| formula | symmetry | system | experimental value | theory | remark | result |
|---|---|---|---|---|---|---|
| Cu | - | film with its surfaces parallel to the (111) planes, ca. 8 Å thick, outermost copper exchanged for palladium | - | PBE | doubtful | E_vac − EF 5.10 eV |
| D019 WCo3 | P63/mmc | - | a = 5.11, c = 4.1 Å (D019, Ni3Sn type) | PBE | - | unit-cell edge length a 5.107 angstrom; lattice parameter c 4.094 angstrom |
| PtCu4 | R-3m, No. 166 | - | - | PBEsol | - | average DOS within approximately ±0.2 eV of the Fermi level 0.340 states/eV per atom |
| Ca3Hg3As2P | P-62m, No. 189 | - | - | revPBE+D3(BJ) | doubtful: it includes the strain energy of another functional's geometry | formation energy -0.64 eV atom⁻¹ |
| PdSn | Pnma, No. 62 | - | - | PBE | - | average DOS within approximately ±0.2 eV of the Fermi level 0.251 states/eV per atom |
| Fe3Co | Cmmm | (010) surface, 6.0 Å film | - | PBE | - | net magnetic moment μ 2.44 Bohr magnetons per atom |
| InAlO3 | C2/m, No. 12 | - | - | PBEsol | - | cell volume per atom 12.0 Å³ per atom |
| zinc-blende HgSe | - | - | Debye temperature = 151 K (from elastic constants, 10 MHz pulse-echo elastic constants) | r2SCAN+D3(BJ)-ATM | doubtful | isotropic aggregate VP 2.934 km s⁻¹; polycrystalline transverse sound velocity 1.235 km s⁻¹; Debye temperature from elastic wave velocities 135.1 K |
| ε-Au3In (001) | - | 10.3 Å slab | - | PBEsol | - | surface energy σ 0.74 J/m2 |
| ordered Hf0.75Ti0.25O2 | I-42m, No. 121 | neutral missing O atom (v_O) (4-fold site), 24-atom host supercell | - | PBEsol | - | largest displacement of a host atom 0.215 angstrom |
| rutile GeO2 | P42/mnm | (100) surface, 13.3 Å film | - | HSE06@PBE | - | electron affinity (EA) 5.98 eV |
| B1 YN (001) | - | 12.1 Å slab | bulk YN (Fm-3m): smallest direct gap = 1.45 eV (powder, optical absorption edge) | PBE | - | calculated Eg (direct) 0.173 eV |
| ordered Sc0.5In0.5N (001) | I4_1/amd, No. 141 | 9.1 Å slab | - | PBEsol | - | ionization potential (IP) 3.86 eV |
| Ga3AsBi2 | Imm2, No. 44 | - | - | PET-MAD-S 1.6 (machine-learned potential) | - | formation energy -0.13 eV atom⁻¹ |
| scheelite-type PbWO4 (001) | - | 11.6 Å slab | - | RPBE | doubtful: it includes the strain energy of another functional's geometry | surface energy σ 0.04 J/m2 |
| beta-Si3N4 | P6_3/m, No. 176 | - | Si3N4 (amorphous): band gap = 5.0 eV (stoichiometric) | r2SCAN+D3(BJ) | - | calculated largest eigenvalue gap in the neighborhood of the Fermi level 5.011 eV; calculated highest occupied to lowest unoccupied eigenvalue gap 5.011 eV |
| Ir4Pt2CoNiSi8 | Cm, No. 8 | - | - | r2SCAN | doubtful: it includes the strain energy of another functional's geometry | E_mix (ref. Ir2PtNiSi4 and Ir2PtCoSi4, both Pm) -9.045 meV/atom |
| ordered Ge0.375Si0.625 | R3m, No. 160 | - | - | PBEsol | - | unit-cell edge length a 3.903 angstrom; lattice parameter c 38.16 angstrom |
| PbSn3O4 | Amm2, No. 38 | - | - | PBE+D3(BJ) | - | unit-cell edge length a 3.942 angstrom; b-axis length 7.625 angstrom; lattice parameter c 9.644 angstrom; volumetric mass density 7.188 g cm⁻³; mean distance to the closest neighbouring atom 2.226 angstrom; average interlayer distance d 4.822 angstrom |
| TiSb2 | I4/mcm | neutral Ti vacancy, 24-atom cell | - | r2SCAN | - | average DOS within approximately ±0.4 eV of the Fermi level 0.442 states/eV per atom |
| KI | - | (001) film, about 10 Å thick, with Rb for the outermost K | - | PBEsol | - | calculated band gap Eg 3.99 eV |
| W2MoSi6 (001) | Immm, No. 71 | 19.4 Å slab | - | LDA | - | E_vac − EF 5.14 eV |
| SrSbSe3 | R-3 | sheet, 2 layers | - | PBE+D3(BJ) | - | mean distance to the closest neighbouring atom 2.637 angstrom; vertical distance between the top and bottom atoms 10.97 angstrom; average interlayer distance d 7.081 angstrom |
| PtNiGeSi (100) | Pmn2_1, No. 31 | 7.1 Å slab | - | WC | - | E_vac − EF 4.64 eV |